In the lab, Au (Fm-3m) shows a volume of 16.96 Å³/atom (diffraction). According to WC, gold has a volume of 17 Å³/atom.
At the PW91 level, LiCuCl2 (R-3m) shows a hole mass (harmonic mean over directions) of 2.002 m_e.